Calculated properties

Q: What does HSE06 give for HfPtGe2 [P4/nmm, tetragonal]?
A: The bulk modulus is 136 GPa.

Task: estimate the PBEsol result for Ba3Sr [Cmmm] (remark: without LO-TO splitting).
Answer: highest zone-center phonon frequency 86 cm-1

Task: estimate the r2SCAN+rVV10 result for Ti2PdTe3Se3 [R3].
Answer: lowest optical phonon at the zone centre (negative if imaginary) 42.96 cm⁻¹

Task: estimate the PET-MAD-S 1.6+D3(BJ) (machine-learned potential) result for BiSBr [P2_1/m, monoclinic].
Answer: volume 30.8 Å³/atom
Experimentally, BiSBr (Pnma) has a volume of 26.00 Å³/atom (diffraction).

Q: What does r2SCAN give for HfZr2PbO8 [I-42m, tetragonal] (at 7.5 GPa)?
A: The static dielectric constant is 48.5.

Q: What does rigid-ion Morse (force field) give for BaTiO3 [R-3]?
A: The volume is 14.9 Å³/atom.
Measurements on BaTiO3 (R3m) find a volume of 12.84 Å³/atom (diffraction).

Q: What does LDA give for ordered Ga0.5Al0.5BP2 [Amm2, orthorhombic]?
A: The hole mass (harmonic mean over directions) is 0.271 m_e, the shear modulus (Hill average) is 80.05 GPa, the Young's modulus (Hill average) is 197.1 GPa, the Poisson's ratio (Hill average) is 0.231 and the Vickers hardness (empirical estimate) is 12.09 GPa.

Q: What does BEEF-vdW give for V3Cr2W7 [Immm]?
A: The density of states within about 0.4 eV of the Fermi level is 0.544 states/eV per atom and the energy of mixing from VW3 and VCr3 in the Fm-3m structure is 33.05 meV/atom.

Q: What does EAM (force field) give for TiMo5 [Cmmm, orthorhombic]?
A: The volume is 15.9 Å³/atom.

Task: estimate the MACE-MPA-0 (machine-learned potential) result for HfPtSn2S8 [C2/m].
Answer: lowest optical phonon at the zone centre (negative if imaginary) 27.09 cm⁻¹

Q: What does r2SCAN give for ordered AlP0.25As0.5Sb0.25 [R3m, rhombohedral]?
A: The hole mass (harmonic mean over directions) is 0.282 m_e.

Q: What does PBEsol give for Ga2AsBi [I-42d, tetragonal]?
A: The volume is 26.8 Å³/atom.

Task: estimate the r2SCAN result for Zr2TiPt3GeSi2 [Imm2, orthorhombic].
Answer: hole mass (harmonic mean over directions) 0.507 m_e, highest zone-centre vibration of the computed cell 336.8 cm⁻¹ and energy of mixing from Ti3Pt3GeSi2 and Zr3Pt3GeSi2 in the Imm2 structure 8.981 meV/atom

Task: estimate the r2SCAN result for hexagonal MoSi2 (+3.6% shear strain between [1-100] and [0001]).
Answer: energy relative to the unstrained cell 8.417 meV/atom and shear stress 5.630 GPa

Task: estimate the PBEsol result for Al4BP5 [I-4m2, tetragonal].
Answer: formation energy -0.40 eV/atom

Q: What does r2SCAN+rVV10+SOC give for Hf2SnSe6 [P-3m1, trigonal]?
A: The volume is 25.6 Å³/atom.

Task: estimate the PBEsol result for GaAlN2 [I-42d] (+2.4% biaxial strain in the (100) plane).
Answer: calculated band gap 2.58 eV

Q: What does PBEsol give for ordered Mg0.5Cd0.5S0.5Se0.5 [P3m1, trigonal] (+3% biaxial strain in the (0001) plane)?
A: The lowest optical phonon at the zone centre (negative if imaginary) is 28.65 cm⁻¹, the mean electronic relative permittivity is 5.559 and the long-wavelength refractive index (mean over directions) is 2.358.

Q: What does PBEsol give for InGa2Sb3 [I-4m2, tetragonal] (at 1 GPa)?
A: The lowest optical phonon at the zone centre (negative if imaginary) is 39.34 cm⁻¹, the mean lattice thermal conductivity at 300 K is 11.42 W/(m K), the lattice thermal conductivity across the c axis at 300 K is 12.44 W/(m K) and the mean lattice thermal conductivity at 300 K with a single isotope of each element is 11.53 W/(m K).

Task: estimate the r2SCAN+D3(BJ) result for AlBrI2 [P-1, triclinic].
Answer: formation energy -1.15 eV/atom

Q: What does r2SCAN give for VAu3 [Pm-3m, cubic]?
A: The lowest optical phonon at the zone centre (negative if imaginary) is 76.11 cm⁻¹.

Q: What does SevenNet-0 (machine-learned potential) give for ordered Mg0.5Cd0.5O [I-42d, tetragonal] (remark: without LO-TO splitting)?
A: The highest zone-center phonon frequency is 507 cm-1.

Q: What does PBEsol give for Ru2CoAl4 [R-3m]?
A: The density of states within about 0.2 eV of the Fermi level is 0.507 states/eV per atom.

Q: What does MACE-MPA-0 (machine-learned potential) give for Ba5Sb2OSe [P4/mmm, tetragonal] (remark: without LO-TO splitting)?
A: The highest zone-center phonon frequency is 191 cm-1.